Formula & Symmetry & Case & Method & Volume [A^3/atom] & measured \\
\hline
cubic double perovskite MoCaBa$_{2}$O$_{6}$ & - & -1.5% biaxial strain in the (001) plane & SCAN & 14.4 & unstrained MoCaBa2O6 (Fm-3m): volume 14.71 Å³/atom (diffraction) \\
rock-salt NaBr & Fm-3m & - & r2SCAN+rVV10 & 25.2 & volume 26.65 Å³/atom (305 K, diffraction) \\